Computed values

## filled skutterudite EuRu4P12, Rh_Ru, 1 in every 8 substituted
LDA results
net spin moment of the cell: 13.14 μB
largest spin moment on one atom: 6.581 μB

## bcc vanadium
PET-OMat-S (machine-learned potential) results
volume: 13.4 Å³ per atom
experiment: volume = 13.94 Å³/atom (diffraction)

## ordered Sn0.5Ge0.5(0001) slab (R-3m), 21.5 Å layer with hydrogen surface passivation
PBE results
surface energy relative to the bulk and H2 molecules: 0.421 J/m²
density of states within about 0.2 eV of the Fermi level: 0.030 states/eV per atom

## GaAlAsSb (R3m), As_Ga[0], +0.8% biaxial strain in the (0001) plane of the ordered structure, 28-atom supercell, referenced to the pure elements
PBE+D4 results
remark: doubtful
defect formation energy: 1.36 eV

## ordered Ge0.25Si0.75(11-20) slab (P3m1), 7.7 Å layer with hydrogen surface passivation
HSE06 results
theoretical smallest direct gap: 2.747 eV

## CoNiAl2 (Pmma), (100) surface, 4.0 Å film
PBEsol results
surface energy: 2.11 J/m²

## ordered W0.5Mo0.5Te2 (P-6m2), W_i[0], vs. pure elements, 24 atoms/cell
rVV10 results
defect formation energy: 3.28 eV

## In3Sr(0001) slab (P6_3/mmc), 5.0 Å thick layer
PBEsol results
surface energy: 0.60 J/m²

## SnGeSeTe (Pmc2_1)
HSE06@PBE results
theoretical smallest direct gap: 1.091 eV

## LiAu3 (Pm-3m), (111) surface, 9.2 Å film
RPBE+D3 results
work function: 4.04 eV

## covellite copper(II) sulfide (P6_3/mmc)
PBE results
volume: 17.4 Å³ per atom
experiment: volume = 16.82 Å³/atom (55 K, diffraction)

## 3R-MoS2 (R3m), sheet, 3 layers
PBE+D3(BJ) results
remark: doubtful
electron affinity: 4.31 eV
experiment: MoS2 (P63/mmc): electron affinity = 4 eV

## NiW (P4/mmm), (110) surface, 9.4 Å film
r²SCAN results
work function: 4.39 eV

## Zr2Ti2NbN5(100) slab (C2/m), 13.6 Å thick layer
PBE results
surface energy: 2.50 J/m²

## sodium hydride(001) slab (Fm-3m), 21.5 Å thick layer
PBEsol results
ionization potential: 4.15 eV

## delafossite YCuO2 (R-3m), Mg_Cu, 1 in every 7 substituted
PBEsol results
substitution energy: -0.90 eV

## Lu2Si3N4O3(100) slab (P-42_1m), 3.8 Å thick layer
r²SCAN results
theoretical band gap: 2.95 eV

## zinc selenate(001) slab (P2/c), 9.6 Å thick layer
PBEsol results
remark: doubtful: it includes the strain energy of another functional's geometry
surface energy: -0.51 J/m²

## BiSbS3 (P2_1/m), sheet, 1-layer slab
PBE+D3(BJ) results
ionization potential: 5.94 eV

## Mg2ZnO3 (P3m1), Ga_Zn (site 1 of 2), 1 in every 6 substituted
LDA results
substitution energy: 0.14 eV

## Bi2Sb2SeTe5 (Pm), sheet, 2 layers thick
HSE06@PBE results
remark: doubtful
electron affinity: 4.14 eV

## scandium aluminate(11-20) slab (R3c), 5.1 Å thick layer
MACE-MPA-0 (machine-learned potential) results
surface energy: 1.33 J/m²

## calcium selenate(001) slab (I4_1/a), 11.6 Å thick layer
PBE results
surface energy: 0.35 J/m²

## Ba2ZrPbO6 (I4/m), N_O (4-fold site), doped with 16.7% nitrogen
PBEsol results
net spin moment of the cell: 1 μB
largest spin moment on one atom: 0.650 μB

## BaCuZnAs2 (I-4m2), Cs_Ba, 1 in every 5 substituted
r²SCAN results
density of states within about 0.4 eV of the Fermi level: 0.447 states/eV per atom

## YTlBr4(010) slab (Cmmm), 10.5 Å thick layer
PBE results
ionization potential: 6.55 eV

## ScInGaN3(11-20) slab (P3m1), 7.9 Å thick layer
PBEsol results
work function: 4.34 eV

## ScGaAlN3(11-20) slab (P3m1), 7.6 Å thick layer
PET-OMat-S (machine-learned potential) results
surface energy: 2.23 J/m²

## Hf3SnO8 (Immm), Al_Hf (site 1 of 2), 1 in every 6 substituted
r²SCAN results
net spin moment of the cell: 0.992 μB
largest spin moment on one atom: 0.172 μB

## Ge2SiC (P3m1)
SevenNet-l3i5 (machine-learned potential) results
remark: doubtful: it relaxed to a cell whose proportions differ from the given one's by over 8%
volume: 16.4 Å³ per atom

## pyrite palladium diselenide
r²SCAN results
volume: 20.2 Å³ per atom
experiment: PdSe2 (Pbca): volume = 21.20 Å³/atom (diffraction)

## cubic rhenium trioxide (Pm-3m), W_Re, 1 in every 8 substituted
r²SCAN results
remark: doubtful
substitution energy: -2.23 eV